Simulation summary

crystal  space group  method  volume [Å³/atom]  expt.
NaGaSi2O6 clinopyroxene  -  DFT-r2SCAN  10  volume 10.43 Å³/atom (295 K, diffraction)
Pt2Si  I4/mmm  DFT-r2SCAN  15  volume 15.49 Å³/atom (diffraction)
NbNiB3  Cmcm  DFT-r2SCAN  9  -
FeZrSbO6  P4_2nm  r2SCAN+U  12  -